Calculated properties

Compound, Space group, Method, V/N [A^3/atom], measured
tetragonal ordered Mg0.25Hg0.5Zn0.25Se, I-42m, r2SCAN meta-GGA, 27.0, -
rhombohedral Al3Cu4, R3, DFT (PBEsol), 12.7, -
NdCuGa3, I4mm, r2SCAN meta-GGA, 18.4, "volume = 18.39 Å³/atom (293 K, diffraction)"
α-O2Te, -, SevenNet-l3i5 (machine-learned potential), 15.7, volume = 14.66 Å³/atom (diffraction)
tetragonal CrIr6Pd, P4/mmm, PET-OMat-S (machine-learned potential), 14.2, -
triclinic Cd3Hg2S4Se2Zn, P1, Stillinger-Weber (force field), 25.0, -
tetragonal N4Sc4Ti, I4/m, DFT (PBEsol), 12.0, -
Fe5WSi4, P4/mmm, MACE-MPA-0 (machine-learned potential), 10.7, -
CdSr4O5, C2/m, r2SCAN meta-GGA, 16.4, -
orthorhombic BiO2Sb3Sr8, Amm2, MACE-MPA-0 (machine-learned potential), 31.2, -
monoclinic NbTe2, Cm, r2SCAN+D3(BJ)-ATM, 27.2, NbTe2 (C2/m): volume = 26.20 Å³/atom (diffraction)
orthorhombic Ag2ScZn, Cmcm, PET-OMat-S (machine-learned potential), 18.3, -
tetragonal H4K2Mg, I4/mmm, PBEsol+D3(BJ), 14.6, volume = 15.82 Å³/atom (diffraction)
rhombohedral BaCoF6, R-3m, r2SCAN+rVV10, 13.7, -
Mg3Pd2Ag3, P-62m, PET-OMat-S (machine-learned potential), 17.7, -
L12 Pt3Zn, -, HSE06 hybrid DFT, 14.7, volume = 14.75 Å³/atom (diffraction)
tetragonal AgCu4, P4/nmm, PET-OMAD-S (machine-learned potential), 12.4, -
TaVGe, Imma, r2SCAN+SOC, 15.0, -
tetragonal AgCu2InSe4Ti, P-42m, HSE06 hybrid DFT, 26.0, -
VPd5, Cmmm, SevenNet-0 (machine-learned potential), 15.0, -
hexagonal AlGeN2Ti4, P-6m2, r2SCAN meta-GGA, 12.9, -
cubic Fe7InN2, Fm-3m, BEEF-vdW, 11.6, -
monoclinic ordered CdSe0.5Te0.5, Cm, PET-MAD-S 1.6+D3(BJ) (machine-learned potential), 31.4, -
trigonal Br6CsInPb, P312, SevenNet-l3i5 (machine-learned potential), 44.8, -
hexagonal Mg2NiSi, P63/mmc, r2SCAN meta-GGA, 15.6, -
monoclinic ordered Mg0.5Hg0.5Se0.25Te0.75, Pm, LAK, 34.3, -
orthorhombic Ge6Ta2Zr, C222, DFT (PBEsol), 16.3, -
monoclinic Au2Pd6Zr, C2/m, SevenNet-0 (machine-learned potential), 16.4, -
monoclinic V4W5, C2/m, DFT (PBEsol), 14.4, -
trigonal B3GaIn4Sb8, P3m1, r2SCAN-L, 27.7, -
tetragonal Ni2PdPtSn4, P4mm, DFT (PBEsol), 17.6, -
orthorhombic AgAu2Ca3PSb2, Amm2, BEEF-vdW, 24.1, -